formula, symmetry, system, method, remark, result, experiment
Ca2 H3 N1 O6, P-62m, -, DFT-r2SCAN, -, formation energy -1.69 eV per atom, -
alpha-quartz-type CO2, -, under 5 GPa pressure, DFT-PBE, -, calculated smallest direct gap 6.400 eV, -
Cd1 Hg1 I4, P-4m2, -, DFT (LDA), -, volume 38.4 Å³ per atom, -
Ga1 In1 O5 Zn2, P6_3/mmc, (0001)-plane biaxial strain: +1.5%, DFT-PBE, -, volume 12.5 Å³ per atom, -
Br1 Cl4 Li5, I4/mmm, under 12 GPa pressure, r2SCAN+rVV10, -, volume 13.9 Å³ per atom, -
AlP, P63mc, on the lattice of AlAs, DFT-HSE06, -, calculated band gap 2.91 eV, "unstrained AlP (zincblende, F-43m): band gap = 2.49 eV (0 K, indirect)"
Hf3 S10 Zr2, C2/m, uniaxial strain ∥ [010]: -1%, PBE+D3(BJ), -, volume 21.5 Å³ per atom, -
alpha-PbO, P4/nmm, (001)-plane biaxial strain: +1.5%, rev-vdW-DF2, -, volume 20.6 Å³ per atom, "unstrained PbO (P4/nmm): volume = 19.65 Å³/atom (30 K, diffraction)"
Mn2 O7 P2, P2_1/c, "(001)-plane biaxial strain: +1.6%, cell clamped out of plane", RPBE, not the ground state, mean electron effective mass 3.64 electron masses, -
Ga1 N1, P6_3/mmc, -, GW (G0W0@PBE), -, calculated smallest direct gap 2.825 eV, "Ga1 N1 (2H, P63mc): band gap = 3.44 eV (direct)"
Mo1 S2 Se2 W1, P3m1, (0001)-plane biaxial strain: -2.4%, PBE+D3(BJ), -, calculated smallest direct gap 1.729 eV, "Mo1 S2 Se2 W1 (alloy, P63/mmc): optical gap = 1.74 eV (nanostructure, UV-Vis absorbance)"
Hg1 Mg2 Se4 Zn1, P4mm, -, DFT-PBEsol, -, density of states within about 0.2 eV of the Fermi level 0.114 states/eV per atom, -
Al1 Sb1, -, (001)-plane biaxial strain: +1%, DFT-PBE, -, "hole mass (harmonic mean over directions) 0.155 m_e; energy relative to the unstrained cell 1.451 meV/atom; mean in-plane stress, positive in tension 0.760 GPa", unstrained Al1 Sb1 (F-43m): hole mass = 0.4 m_e
Dy1 Ho4 Mn2 Sb1, I4/mcm, -, DFT-PBE, -, lattice constant a 7.702 Å; lattice constant c 13.54 Å, -
Bi1 Sb1 Se3, Immm, -, PET-OMAD-S (machine-learned potential), -, formation energy -0.13 eV per atom, -
Au1 Sb1 Sn8, C222, (010)-plane biaxial strain: -0.75%, DFT-PBEsol, -, lattice constant a 6.371 Å; lattice constant b 12.13 Å; lattice constant c 6.832 Å; density 7.978 g/cm³; mean distance to the nearest neighbour 2.903 Å, -